Computed values

| Crystal | Symmetry | Case | lab value | Theory | Result |
|---|---|---|---|---|---|
| O₄TaV | P4̄m2, tetragonal | - | - | DFT (PBE) | lowest optical phonon at the zone centre (negative if imaginary) -112.7 cm⁻¹ |
| S₈SnTiZr₂ | C2/m, monoclinic | +2.4% biaxial strain parallel to (100) | - | DFT (PBE) | energy relative to the unstrained cell 4.936 meV/atom; mean in-plane stress, positive in tension 1.350 GPa |
| Pt2GeSi | Pmc21 | - | - | SCAN | density of states within about 0.2 eV of the Fermi level 0.224 states/eV per atom |
| ZrSSe | - | sheet | - | DFT (PBE) | mean distance to the nearest neighbour 2.615 Å; height between the outermost atoms 3.027 Å; lattice constant a 3.740 Å; mean distance from the Zr site to its 6 nearest neighbours 2.639 Å |
| BaO₆PbZr₂ | Amm2, orthorhombic | - | - | MACE-MPA-0+D3(BJ) (machine-learned potential) | bulk modulus 140 GPa |
| NbMoV2Se8 | Pmmm | - | - | DFT (PBE) | density of states within about 0.4 eV of the Fermi level 0.788 states/eV per atom; spin polarisation near the Fermi level 18.65 % |
| HfCr4C5 | R-3m | - | - | r2SCAN meta-GGA | net moment 0.70 μB per atom |
| Heusler Fe₂SnTi | Fm3̄m, cubic | - | volume = 13.96 Å³/atom (diffraction) | DFT (PBEsol) | volume 13.2 Å³ per atom |